DFT results

Calculations on Ca1 Co2 Zr1 (P4/mmm, #123) with DFT (LDA) yield a magnetic moment per atom of 0.00 Bohr magnetons per atom.
Calculations on wurtzite MgTe (P63mc, #186) (+1.5% biaxial strain in the (0001) plane, other dimensions held) with WC yield a calculated minimum vertical band gap of 2.216 eV. Experiment gives unstrained MgTe (β, wurtzite, P63mc) a band gap of 3.49 eV (direct).
Calculations on Hg1 Pb2 S2 Se1 (C2/c, #15) with DFT (r2SCAN) yield a CBM effective mass of 0.25 m0.
Calculations on La1 S2 Sc1 (R3m, #160) with AM05 (remark: doubtful) yield a mean carrier speed at the Fermi energy of 3.699 10⁵ m/s.
Calculations on In2 Li2 Se3 Te1 (C2, #5) with AK13 yield a calculated minimum vertical band gap of 2.679 eV.
Calculations on Mo5 W3 (P4/mmm, #123) with DFT (r2SCAN) (remark: doubtful) yield an average DOS within approximately ±0.2 eV of the Fermi level of 0.440 states/eV per atom.
With DFT (r2SCAN), we obtain for TaPt (P4/mmm) an average DOS within approximately ±0.2 eV of the Fermi level of 0.530 states/eV per atom and a mean carrier speed at the Fermi energy of 6.530 10⁵ m/s.
With DFT-PBEsol, we obtain for Cu3 Hg2 (C2/m, #12) a volume per atom of 15.0 Å³/atom.
With DFT (r2SCAN), we obtain for hexagonal Mn3Sn (P63/mmc) (remark: without LO-TO splitting) a highest-frequency Γ mode without LO–TO splitting of 229 cm^-1.
Calculations on Hf1 Pt2 Se5 Te1 (Cm, #8) with hybrid DFT (HSE06) yield a calculated energy band gap of 0.86 eV.
Calculations on Lu3 O4 S3 Sc1 (Amm2, #38) with hybrid DFT (HSE06) yield a calculated minimum vertical band gap of 2.901 eV.
With DFT (r2SCAN), we obtain for As2 Pd2 Sr1 (I4/mmm, #139) a density of 7.503 g/cm^3, an avg. NN distance rNN of 2.715 angstrom, a unit-cell parameter a of 4.394 angstrom, a cell parameter along the c axis of 10.32 angstrom and an average distance from the Sr site to its 16 nearest neighbors of 3.374 angstrom. Experiment gives it a = 4.376, c = 10.167 Å (ThCr2Si2-type, collapsed tetragonal, powder XRD).